Computed values

Crystal	Symmetry	System	Functional	Remark	Result	lab value
CaLaAlO4	I4mm	(100) surface, 3.7 Å film	vdW-DF-C09	-	ionization energy 4.6 eV	-
ZrSeTe	P3m1	sheet, 1 layer	PBE+D3(BJ)	-	cleavage energy 0.5 J/m²	-
Li2NaHg	Fm-3m	-	PBEsol	-	density of states within about 0.4 eV of the Fermi level 0.451 states/eV per atom	-
Bi2PCl2I	Pmn21	sheet, 2 layers	LDA	-	cleavage energy 0.3 J/m²	-
(001) AuCu2Sn surface	Cmcm	4.4 Å film	PBE+D3(BJ)	doubtful: it includes the strain energy of another functional's geometry	surface energy 1.5 J/m²	-
ordered AlP0.2As0.6Sb0.2	Cm	-	PET-OMAD-S (machine-learned potential)	-	elastic Debye temperature 360.3 K	-
(11-20) ScTlSe2 surface	R-3m	5.9 Å film	LAK	-	electron affinity 3.7 eV	-
Nb2CN	R-3m	(11-20) surface, 6.3 Å film	r²SCAN	-	density of states within about 0.2 eV of the Fermi level 0.531 states/eV per atom	-
Hf2TiC3	I4/mmm	neutral native C interstitial (C_i), 30-atom cell	PBEsol	-	largest shift of a host atom 0.353 Å	-
Mg3ZnCd2S3Se3	Cm	-	PBEsol	-	volume 25 Å³ per atom	-
BaAlBO3F2	P-62c	La substituting for Ba, 16.7% La	PBEsol	doubtful: the moment doesn't fit the electron count, so bands are partly filled on this k-mesh	net spin moment of the cell 0.889 μB; largest spin moment on one atom 0.434 μB	-
In2Ga6As6BiP	Imm2	-	PBEsol	-	mean distance from P to its 4 nearest neighbours 2.457 Å	-
ordered As2Se1.5S1.5	-	2D slab	PBEsol	doubtful	ionization energy 5.8 eV	-
ZrAl3	Fmmm	-	SevenNet-0 (machine-learned potential)	-	volume 17 Å³ per atom	ZrAl3 (I4/mmm): volume = 17.34 Å³/atom (diffraction)
CsCl-type MnHg	Pm-3m	neutral Mn vacancy (V_Mn), 32-atom cell	PBE	-	mean outward shift of the defect site's first shell of neighbours -0.134 Å; largest shift of a host atom 0.134 Å	-
(10-10) AlN surface	-	8.1 Å film	PET-OMAD-S (machine-learned potential)	-	surface energy 2.2 J/m²	-